According to r²SCAN, Ba₄TiO₆ in No. 167 has a lattice thermal conductivity along a at 300 K by the Boltzmann equation in r2SCAN of 1.92 W/(m K), a lattice thermal conductivity along b at 300 K by the Boltzmann equation in r2SCAN of 1.92 W/(m K), a lattice thermal conductivity along c at 300 K by the Boltzmann equation in r2SCAN of 2.38 W/(m K), a free path beyond which half of the heat is carried at 300 K by the Boltzmann equation in r2SCAN of 16.7 nm, a mean lattice thermal conductivity with one isotope of each element at 300 K by the Boltzmann equation in r2SCAN of 2.08 W/(m K) and a share of the heat-carrying phonons' scattering that is by four-phonon collisions at 300 K by the Boltzmann equation in r2SCAN of 8.7 %.

According to r2SCAN+rVV10, the Ga₄SbP₃ (100) surface in No. 38 has a surface energy of 0.8 J/m².

At the r2SCAN with the coupling to phonons level, Sc₄CS₂ in No. 65 shows a Sommerfeld coefficient γ in r2SCAN, with any correction for spin-orbit coupling of 9.09 mJ/(mol K²).

According to isotropic Eliashberg theory in r2SCAN, Ti₃Ga₂Al₃ in No. 47 has a superconducting temperature by isotropic Eliashberg theory in r2SCAN, with any correction for spin-orbit coupling of 0.0 K.

According to r²SCAN, magnesium sulphite in No. 148 has a shear modulus of 40 GPa and a Young's modulus of 102 GPa.

At the LDA level, Li₃Sr₃Ni₄N₄ in No. 71 shows a shear modulus of 40 GPa and a Young's modulus of 105 GPa.

According to r2SCAN, from the optical spectrum, Sr₃Pt₃Si in No. 59 has a plasma energy of the free electrons of 2.32 eV.

At the r²SCAN level, LuFeC₂ in No. 38 shows a ratio of the second-greatest to the greatest of the three principal plasma energies of 0.76, a share of sunlight that a flat surface absorbs of 57 %, a transmittance of daylight through a film 200 nm thick of 0.00 %, a plasmonic quality −ε1/ε2 at 555 nm of 0.00, a reflectance at 555 nm of 41 % and a contrast of the reflectance between polarisations at 555 nm of 10 points.

According to PBE0, indium(III) molybdate in No. 60 has a formation energy of -1.9 eV per atom.

According to AMSET without the carriers' screening of phonons (r2SCAN's bands fitted to HSE06's, with spin-orbit coupling), silicon monoselenide in No. 62 has a share of polar phonons in the pure crystal's scattering of electrons at 300 K of 81 %, a ratio of the best axis's peak power factor with electrons at 300 K by AMSET to the worst axis's at that doping of 2.1, a peak power factor with electrons at 300 K by AMSET along the best axis of 25.8 μW/(cm K²), a conductivity with 10¹⁹ electrons per cm³ at 300 K by AMSET of 263 S/cm and a mobility with 10¹⁹ electrons per cm³ at 300 K by AMSET of 164 cm²/(V s).

At the r2SCAN+U, quasi-harmonic to first order level, FeOF in P42/m shows a mean linear thermal expansion at 300 K by r2SCAN+U of 8.0 10⁻⁶/K, a mean linear thermal expansion from 300 to 1000 K by r2SCAN+U of 9.5 10⁻⁶/K, a mean Grüneisen parameter at 300 K by r2SCAN+U of 1.11, a thermal pressure coefficient at 300 K by r2SCAN+U of 3.34 MPa/K, a thermal expansion along a at 300 K by r2SCAN+U of 7.6 10⁻⁶/K and a thermal expansion along b at 300 K by r2SCAN+U of 7.6 10⁻⁶/K.

At the AMSET (on HSE06's bands) level, CaGeTe2 in R-3m (wavelength: 940, thickness: 800, diameter: 10, bias: 2.8, gap: HSE06, bands: hse06) shows a mobility of electrons in the photodiode of 71.6 cm²/(V s) and a mobility of holes in the photodiode of 19.0 cm²/(V s).

Measurements on MgZn3O4 (alloy, P63mc) find a band gap of 3.83 eV (film, optical absorption). According to evGW0 from r2SCAN, MgZn₃O₄ in No. 8 has a least direct gap by evGW0 of 4.05 eV.

According to r2SCAN+rVV10 with independent particles and r2SCAN+rVV10's gap, cadmium carbodiimide in No. 166 (gap: own, wavelength: 589, thickness: 500) has a spread of the onset of absorption between polarisations of 0.13 eV, an absorption coefficient at 589 nm of 0.00 per μm, a limiting solar efficiency of a film 500 nm thick of 0.7 %, an electronic permittivity by independent particles of 4.48 and a Abbe number of 19.2.

According to r2SCAN+rVV10, SrCa₃Mg₄Si₈O₂₄ in No. 3 (remark: without LO-TO splitting) has a highest zone-center phonon frequency of 1156 cm⁻¹.

According to Boltzmann equation in r2SCAN+U, In₂V₂O₇ in No. 12 (remark: without scattering by spins) has a ratio of the lattice thermal conductivity in r2SCAN+U at 300 K in the best direction to that in the worst of 1.08, a lattice thermal conductivity in r2SCAN+U at 300 K in the worst direction of 4.35 W/(m K) and a mean lattice thermal conductivity at 300 K by the Boltzmann equation in r2SCAN+U of 4.49 W/(m K).

At the r²SCAN level, Zr₅Al₃ in No. 140 shows a depth of absorption at 30.4 nm by TDDFT of 9.5 nm, a depth of absorption at 58.4 nm by TDDFT of 92.6 nm, a reflectance at 30.4 nm by TDDFT of 2.74 % and a reflectance at 58.4 nm by TDDFT of 1.8 %.

At the r²SCAN level, the Mg₂ZrSn (111) surface in No. 123 shows a surface energy of 1.1 J/m².

At the r²SCAN level, the La₃Cu₂ (11-20) surface in No. 148 shows a work function of 2.7 eV.

According to r2SCAN+U, the CaLaCrTiO₆ (010) surface in No. 4 has a surface energy of 1.5 J/m².

According to a model fitted to full electron-phonon transport (PBEsol, on bands fitted to HSE06's, with spin-orbit coupling), BeSiP₂ in No. 122 has a best power factor with holes, as a mean over directions, by a model fitted to full matrix elements of 49 μW/(cm K²).

At the r²SCAN level, the (130) surface of SrY2O4 in Cmcm shows a surface energy of 0.9 J/m².

According to r2SCAN, with independent particles, ReNi₇ in No. 225 has a film's extinction coefficient k at 193 nm of 1.91 and a film's refractive index n at 193 nm of 1.51.

According to AMSET without the carriers' screening of phonons (r2SCAN's bands fitted to HSE06's, with spin-orbit coupling), Cu₂MgBr₄ in No. 121 has a mobility with 10¹⁹ electrons per cm³ at 900 K by AMSET of 14 cm²/(V s).

At the r²SCAN level, Ce₂Co₁₅Ni₂ in No. 166 shows a density of 8.77 g/cm³, an energy above competing phases of 34 meV/atom, a cohesive energy of 4.69 eV/atom and a states at Fermi level of 1.09 per eV per atom.

According to r2SCAN+rVV10, La₃Co₂TlSn₆ in No. 65 has a density of 8.19 g/cm³, an energy above competing phases of 9 meV/atom, a cohesive energy of 4.39 eV/atom and a states at Fermi level of 0.51 per eV per atom.

According to r2SCAN+rVV10, Sr₂CdP₂ in No. 36 has a lattice thermal conductivity along a at 300 K by the Boltzmann equation in r2SCAN of 3.80 W/(m K), a lattice thermal conductivity along b at 300 K by the Boltzmann equation in r2SCAN of 1.96 W/(m K), a lattice thermal conductivity along c at 300 K by the Boltzmann equation in r2SCAN of 2.58 W/(m K), a free path beyond which half of the heat is carried at 300 K by the Boltzmann equation in r2SCAN of 39.1 nm, a mean lattice thermal conductivity with one isotope of each element at 300 K by the Boltzmann equation in r2SCAN of 2.80 W/(m K) and a share of the heat-carrying phonons' scattering that is by four-phonon collisions at 300 K by the Boltzmann equation in r2SCAN of 5.6 %.

According to HSE06, BiSbSe₃ in No. 62 has a complexity factor of the holes in HSE06 of 3.2, a hole mass in HSE06, in the lightest direction of 0.89 mₑ, a hole mass in HSE06, in the heaviest direction of 1.90 mₑ, a least vertical distance from the holes' band to the next, near its edge, in HSE06 of 0.00 eV, an assured complexity factor of the holes in HSE06 of 3.2 and an assured density-of-states mass of the holes in HSE06 of 2.79 mₑ.

According to HSE06, diarsenic pentaselenide in No. 43 has a calculated band gap of 2.4 eV.

According to r2SCAN+rVV10, BaPd₂S₄ in No. 11 has a volume of 22 Å³ per atom.

At the r²SCAN level, defect chalcopyrite zinc aluminum telluride shows a calculated band gap of 2.1 eV.

At the AMSET without the carriers' screening of phonons (r2SCAN's bands fitted to HSE06's, with spin-orbit coupling) level, Cu₂MgSnTe₄ in No. 121 shows a Seebeck coefficient with 10¹⁹ electrons per cm³ at 600 K by AMSET of -300 μV/K, a rate at which polar phonons scatter electrons in the pure crystal at 600 K of 27.1 per ps, a share of polar phonons in the pure crystal's scattering of electrons at 600 K of 83 % and a conductivity with 10¹⁹ electrons per cm³ at 600 K by AMSET of 175 S/cm.